Simulation summary

Y2Si2O7 (P21/m) by MACE-MPA-0 (machine-learned potential) -> volume 13.3 A^3/atom; vs experimental value: volume = 12.79 Å³/atom (diffraction)
orthorhombic Si₃CGe₂ (Imm2), +3% biaxial strain in the (001) plane by DFT-PBEsol -> distance from C to its farthest first-shell neighbor 2.087 Å, relative change in the (001) interplanar spacing -2.577 %
tetragonal AgNi (P4/mmm), +1.2% uniaxial strain along [001] by LDA (VWN) -> total magnetic moment per atom 0.12 Bohr magnetons per atom
tetragonal Mn₄CoP (P4/mcc) by DFT-PBE -> heat of formation -0.07 eV atom⁻¹
tetragonal MnCo₇ (P4/mmm), +4.5% uniaxial strain along [100] by DFT-PBEsol (remark: doubtful) -> total magnetic moment per atom 1.47 Bohr magnetons per atom
SrCaHf2O6 (I-42m), on the lattice of SrCaTi2O6 by DFT-PBE -> average nearest-neighbor distance 2.076 Å, mean distance d_avg of the 6 nearest atoms from the Hf site 2.006 Å
orthorhombic elemental tin (Imma) by PET-OMAD-S (machine-learned potential) (remark: doubtful) -> volume 26.7 A^3/atom; vs experimental value: Sn (I41/amd): volume = 27.06 Å³/atom (298 K, diffraction)
SiO2 (Fddd), +0.5% biaxial strain in the (001) plane by HSE06@PBE -> calculated E_gap 7.51 eV; vs experimental value: unstrained SiO2 (amorphous, fused silica): band gap = 8.7 eV
WC-type NbN (P-6m2), +2% biaxial strain in the (0001) plane by DFT-PBE -> DOS within ~0.2 eV of EF 0.130 states/eV per atom, strain energy 18.34 meV/atom, mean biaxial stress (tension positive) 13.51 GPa
rhombohedral Al₄C₂Sn (R3m) by rev-vdW-DF2 -> cell length a 3.261 Å, unit-cell parameter c 35.85 Å, density ρ 3.783 g cm⁻³, average nearest-neighbor distance 2.161 Å
WTiSSe3 (P3m1) by PBE+D3(BJ) -> heat of formation -0.85 eV atom⁻¹
monoclinic Sc₂InGaN₄ (C2) by DFT-PBE -> volume 11.5 A^3/atom
tetragonal K₃TaNb₂O₉ (P4mm), +3% uniaxial strain along [110], other dimensions held by HSE06@PBE -> calculated E_gap 3.34 eV
hexagonal WMo₃S₆Se₂ (P6̄m2), +0.75% uniaxial strain along [11-20] by optB88-vdW -> calculated E_gap 0.72 eV
trigonal Al₃As₂Sb (P3m1), -1% biaxial strain in the (0001) plane by DFT-PBEsol (remark: without LO-TO splitting) -> highest optical phonon frequency at Γ 378 cm⁻¹
K3TaO8 (I-42m), +1.6% biaxial strain in the (001) plane, other dimensions held by PET-OMAD-S (machine-learned potential) -> strain energy 2.516 meV/atom, mean biaxial stress (tension positive) 1.617 GPa